First-principles data

When B1 Li1 O4 Si1 (space group I4̄, tetragonal) is calculated with GGA-PBE, the density is 2.68 g/cm³, the energy above competing phases is 2 meV/atom and the cohesive energy is 6.12 eV/atom.
When In7 Lu1 (space group P4/mmm, tetragonal) is calculated with r²SCAN, the volume is 25.1 Å³/atom.
We ran r²SCAN on Fe1 H2 Mn1 O4 (space group Fdd2, orthorhombic) and found that its volume is 8.3 Å³/atom.
When H2 O1 Sr1 V1 (space group I4/mcm, tetragonal) is calculated with r²SCAN, the density is 4.59 g/cm³, the energy above competing phases is -3 meV/atom and the cohesive energy is 4.20 eV/atom.
We ran r²SCAN on Ca3SmMgCu (space group F-43m) and found that its volume is 31.3 Å³/atom.
We ran r2SCAN+D3 on Hf1 Na2 Se3 (space group C2/m, monoclinic) and found that its density is 5.53 g/cm³ and its energy above competing phases is -136 meV/atom.
When C1 O2 Sc1 V1 (space group P3m1, trigonal) is calculated with r2SCAN+rVV10, the density is 4.21 g/cm³, the energy above competing phases is 700 meV/atom and the cohesive energy is 6.39 eV/atom.
We ran r2SCAN fit to orders, Monte Carlo on Mg2 Mn3 Ni1 O8 (space group C2/m, monoclinic) (transition: Curie) and found that its Curie temperature by the fit to orders is 99 K.
We ran r²SCAN on Be1 Li1 Sb1 (space group F4̄3m, cubic) and found that its energy of formation is -0.34 eV/atom.
When SrAu2Si2 (space group I4/mmm) is calculated with GGA-PBE, the energy of formation is -0.50 eV/atom.
We ran r²SCAN on Au1 Pb2 Rh1 Th2 (space group P6₃mc, hexagonal) and found that its net moment is 0.00 μB/atom.
We ran r²SCAN on Cr4 Na3 O12 (space group R3, rhombohedral) and found that its net moment is 0.00 μB/atom.
When Ge1 Rh7 (space group P6̄m2, hexagonal) is calculated with r²SCAN, the energy of formation is -0.10 eV/atom.
We ran r2SCAN+U on NiTiO3 (space group P1) and found that its energy of formation is -2.43 eV/atom. In experiments on NiTiO3 (R-3), the formation enthalpy is -1202 kJ/mol (298 K, Kubaschewski's thermochemical tables).
We ran r2SCAN+rVV10 on Au3 K3 Pb1 Po1 (space group R3m, rhombohedral) and found that its energy of formation is -0.43 eV/atom.
We ran r2SCAN+U on FeSc2O4 (space group I41/amd) and found that its volume is 12.1 Å³/atom.
When Ni1 P2 (space group Pnnm, orthorhombic) is calculated with r²SCAN, the density is 4.87 g/cm³, the energy above competing phases is -57 meV/atom, the cohesive energy is 4.24 eV/atom and the states at Fermi level is 0.19 per eV per atom. In the lab, Ni1 P2 (C2/c) shows a density of 4.576 g/cm³ (x-ray).
When Co1 Ge1 Li2 (space group F4̄3m, cubic) is calculated with r²SCAN, the density is 4.70 g/cm³, the energy above competing phases is 111 meV/atom and the cohesive energy is 3.11 eV/atom.
We ran r²SCAN on Ir1 Pd8 Tm1 (space group P4/m, tetragonal) and found that its volume is 15.5 Å³/atom.
We ran r2SCAN+rVV10 on NdBi2O4Cl (space group P4/mmm) (remark: 4f levels left out) and found that its theoretical band gap is 1.66 eV.
We ran r²SCAN on PTeO3F3 (space group P41) and found that its net moment is 0.00 μB/atom.
We ran GGA-PBE on Be1 O4 Ti2 (space group F4̄3m, cubic) and found that its energy of formation is -2.78 eV/atom.
We ran r²SCAN on N4 Th1 Ti2 (space group Pnma, orthorhombic) and found that its volume is 13.7 Å³/atom.
When Cr1 Fe1 Mn2 O6 (space group R3, rhombohedral) is calculated with r²SCAN, the energy of formation is -2.02 eV/atom.
We ran HSE on KPmF4 (space group P4/mmm) (remark: 4f levels left out) and found that its theoretical least direct gap is 9.31 eV.
We ran r²SCAN on ordered In₀.₅Ga₀.₅IrS₃ (space group Fdd2, orthorhombic) and found that its density is 6.57 g/cm³, its energy above competing phases is 56 meV/atom and its cohesive energy is 4.32 eV/atom.
We ran r2SCAN+rVV10 on Na2 O6 Os1 Ta1 (space group C2/m, monoclinic) and found that its theoretical band gap is 0.00 eV.
When H2 K1 O4 Os1 (space group C222₁, orthorhombic) is calculated with r²SCAN, the net moment is 0.00 μB/atom.
When BiIrS3 (space group Pnma) is calculated with r2SCAN+rVV10, the density is 8.26 g/cm³, the energy above competing phases is 12 meV/atom and the cohesive energy is 4.37 eV/atom.
We ran r2SCAN+rVV10 on Ga2AlTe3 (space group C2/m) and found that its energy of formation is -0.43 eV/atom.
We ran r2SCAN+rVV10 on Ag1 In1 S4 Si1 (space group I4̄, tetragonal) and found that its volume is 23.6 Å³/atom.
We ran r²SCAN on Nd2PtIn (space group Fm-3m) and found that its density is 9.51 g/cm³, its energy above competing phases is 213 meV/atom and its states at Fermi level is 0.79 per eV per atom.